Task: estimate the DFT-PBE result for GaLuO3 (space group P63/mmc, hexagonal).
Answer: mean atomic volume 13.3 Å3/atom

Task: estimate the DFT-r2SCAN result for W3Mo4 (space group R-3m).
Answer: mean atomic volume 16.2 Å3/atom

Q: What does PBE+D3(BJ) give for ordered MoS1.5Se0.5 (space group P3m1, trigonal)?
A: The mean atomic volume is 17.8 Å3/atom.

Q: What does MACE-MPA-0+D3(BJ) (machine-learned potential) give for ordered Ge0.25Si0.75O2 (space group C2, monoclinic)?
A: The mean atomic volume is 14.3 Å3/atom.

Q: What does MACE-MPA-0 (machine-learned potential) give for ordered Ge0.5625Si0.4375 (space group P3m1, trigonal) ((10-10) biaxial strain, ε = +1%)?
A: The mean atomic volume is 22.4 Å3/atom.

Q: What does DFT-r2SCAN give for B2 CoSi?
A: The mean atomic volume is 10.5 Å3/atom.

Q: What does DFT-r2SCAN give for LaBiFe2O6 (space group R3, rhombohedral) (NM calculation)?
A: The mean atomic volume is 11.0 Å3/atom.

Task: estimate the DFT-r2SCAN result for CuAu-I-type GaSb0.5As0.5.
Answer: mean atomic volume 25.7 Å3/atom

Q: What does PET-OMAD-S (machine-learned potential) give for Sc2ZnSi (space group P4/mmm) (at 3 GPa) (remark: doubtful: it relaxed to a cell whose proportions differ from the given one's by over 8%)?
A: The mean atomic volume is 16.9 Å3/atom.

In the lab, AlCu (C2/m) shows a volume of 14.03 Å³/atom (diffraction).
Q: What does DFT-PBE give for AlCu (space group P4/mmm, tetragonal)?
A: The mean atomic volume is 13.6 Å3/atom.

Q: What does SevenNet-0+D3(BJ) (machine-learned potential) give for ordered Ge0.5Si2.5N4 (space group Pm, monoclinic) ((001) biaxial strain, ε = -1.6%)?
A: The mean atomic volume is 10.5 Å3/atom.

Q: What does MACE-MPA-0 (machine-learned potential) give for Sc3GaAs4 (space group P3m1) (remark: doubtful)?
A: The mean atomic volume is 25.5 Å3/atom.